Simulation summary

compound  symmetry  case  theory  remark  K0 [GPa]  observed
rock-salt ScN  -  -  MS2  -  220  bulk modulus = 221 GPa (powder, synchrotron XRD in a diamond anvil cell to 53.9 GPa)
InC  Fm-3m, #225  -  PET-MAD-S 1.6 (machine-learned potential)  -  141  -
CaZrSb2  R-3m  -  BLYP  -  50  -
MgGeZn₂O₄  Cm, #8  -  MACE-MPA-0 (machine-learned potential)  -  87  -
rock-salt InN  -  on the lattice of ScN  vdW-DF2  -  255  InN (rock-salt, Fm-3m): bulk modulus = 163 GPa (high-pressure phase, zero-pressure value, energy-dispersive XRD)
ordered InP₀.₄As₀.₆  Imm2, #44  -  GFN1-xTB (tight binding)  -  58  -
NiAs-type NbS  -  -  vdW-DF2  doubtful: it relaxed to a cell whose proportions differ from the given one's by over 8%  129  -
B₃N₂P  Cm, #8  -  rev-vdW-DF2  -  164  -